Calculated properties

Within hybrid DFT (HSE06), LaGaSe₂ (P2₁) (remark: without LO-TO splitting) is found to have a highest zone-center phonon frequency of 230 cm⁻¹.
GaB₂NAs₂ (P3m1) (at 6 GPa) was studied in DFT (PBEsol) (remark: without LO-TO splitting), where its highest zone-center phonon frequency equals 937 cm⁻¹.
Within DFT (r2SCAN), InGaAl2Sb2As2 (Cm) (+3.6% uniaxial strain along [010]) (remark: without LO-TO splitting) is found to have a highest zone-center phonon frequency of 335 cm⁻¹.
Within DFT (r2SCAN), KHI₂ (I4/mcm) (remark: without LO-TO splitting) is found to have a highest zone-center phonon frequency of 753 cm⁻¹.
Within DFT (r2SCAN), Mo2N (P-31m) (remark: without LO-TO splitting) is found to have a highest zone-center phonon frequency of 609 cm⁻¹.
W₃Fe (Cmmm) was studied in DFT (r2SCAN) (remark: without LO-TO splitting), where its highest zone-center phonon frequency equals 267 cm⁻¹.
HfVWSi₆ (Fmm2) was studied in PET-MAD-S 1.6 (machine-learned potential) (remark: without LO-TO splitting), where its highest zone-center phonon frequency equals 406 cm⁻¹.
Within PET-MAD-S 1.6 (machine-learned potential), Ti₂MoGeSi₅ (C2) (remark: without LO-TO splitting) is found to have a highest zone-center phonon frequency of 384 cm⁻¹.
HfTa₂WO₁₀ (P4mm) (sheared by +3.6% between the [110] and [001] axes) was studied in DFT (PBEsol) (remark: without LO-TO splitting), where its highest zone-center phonon frequency equals 1017 cm⁻¹.
CuIn₂SbSe₂ (I4̄m2) (same cell size and shape as CuIn₂AsSe₂) was studied in DFT (r2SCAN) (remark: without LO-TO splitting), where its highest zone-center phonon frequency equals 223 cm⁻¹.
Within DFT (r2SCAN), Al₄P₃Sb (P3m1) (remark: without LO-TO splitting) is found to have a highest zone-center phonon frequency of 456 cm⁻¹.
CsRb₂MgBr₅ (Immm) was studied in DFT (PBEsol) (remark: without LO-TO splitting), where its highest zone-center phonon frequency equals 240 cm⁻¹.
Mn₃Si (Pm3̄n) was studied in HISS (remark: doubtful; without LO-TO splitting), where its highest zone-center phonon frequency equals 367 cm⁻¹.
Within DFT-LDA, TiS₃ (Cmcm) (+1.5% (010) biaxial strain) (remark: without LO-TO splitting) is found to have a highest zone-center phonon frequency of 547 cm⁻¹. In the lab, unstrained TiS3 (monoclinic, P21/m) shows a highest zone-centre phonon of 556 cm⁻¹ (300 K, Raman spectroscopy).
Within DFT (r2SCAN), Rh₅Cu (P4/mmm) (at 12 GPa) (remark: without LO-TO splitting) is found to have a highest zone-center phonon frequency of 279 cm⁻¹.
Within PET-MAD-S 1.6 (machine-learned potential), InAl₂PN₂ (P3m1) (remark: without LO-TO splitting) is found to have a highest zone-center phonon frequency of 761 cm⁻¹.
Within GFN1-xTB (tight binding), RuIr7 (Fm-3m) (remark: without LO-TO splitting) is found to have a highest zone-center phonon frequency of 126 cm⁻¹.
Within DFT (PBEsol), LiZn₂GaS₄ (I4̄2m) (at 5 GPa) (remark: without LO-TO splitting) is found to have a highest zone-center phonon frequency of 470 cm⁻¹.
Within DFT (r2SCAN), MgFeO₂ (I4₁/amd) (remark: doubtful: the run may have ended in a false, metastable or unconverged electronic or spin state; without LO-TO splitting) is found to have a highest zone-center phonon frequency of 488 cm⁻¹.
Within DFT (PBEsol), Cs3Rb5Se4 (Pm) (on the lattice of Cs3Rb5Te4) (remark: without LO-TO splitting) is found to have a highest zone-center phonon frequency of 101 cm⁻¹.
MgAg₂SnTe₄ (I4̄) (+2.4% strain along [100], no Poisson relaxation) was studied in hybrid DFT (HSE06) (remark: without LO-TO splitting), where its highest zone-center phonon frequency equals 238 cm⁻¹.
Within DFT (PBEsol), ZrPt₂Ag (P4/mmm) (remark: without LO-TO splitting) is found to have a highest zone-center phonon frequency of 221 cm⁻¹.
Within DFT (r2SCAN), ScInSe₂ (P6₃/mmc) (same cell size and shape as ScInS₂) (remark: without LO-TO splitting) is found to have a highest zone-center phonon frequency of 324 cm⁻¹.
SrRh₂Sb₂ (P3₂21) was studied in DFT (PBEsol) (remark: without LO-TO splitting), where its highest zone-center phonon frequency equals 282 cm⁻¹.
AgZnVO₄ (I4̄) (+0.8% (100) biaxial strain) was studied in hybrid DFT (HSE06) (remark: without LO-TO splitting), where its highest zone-center phonon frequency equals 888 cm⁻¹.
ZnSn3O4 (Pmm2) was studied in rVV10 (remark: without LO-TO splitting), where its highest zone-center phonon frequency equals 509 cm⁻¹.
Within r2SCAN+rVV10, B₄P₃N (Imm2) (+2% (010) biaxial strain) (remark: without LO-TO splitting) is found to have a highest zone-center phonon frequency of 1073 cm⁻¹.
LiNO₃ (R3̄c) was studied in vdW-DF2 (remark: without LO-TO splitting), where its highest zone-center phonon frequency equals 1220 cm⁻¹. As measured, LiNO3 (R-3c) has a highest zone-centre phonon of 1385 cm⁻¹ (single crystal, polarized Raman spectroscopy).
Within rVV10, HfZrPtS₆ (P3m1) (+1.5% (0001) biaxial strain) (remark: without LO-TO splitting) is found to have a highest zone-center phonon frequency of 324 cm⁻¹.
Within hybrid DFT (HSE06), Mo3N2 (R-3m) (remark: without LO-TO splitting) is found to have a highest zone-center phonon frequency of 622 cm⁻¹.
Within DFT (PBEsol), MoSi2-type Ti₂Pd (uniaxial strain ε = -0.75% along [100]) (remark: without LO-TO splitting) is found to have a highest zone-center phonon frequency of 320 cm⁻¹.
Within DFT (PBEsol), SrCdO2 (R-3m) (remark: without LO-TO splitting) is found to have a highest zone-center phonon frequency of 429 cm⁻¹.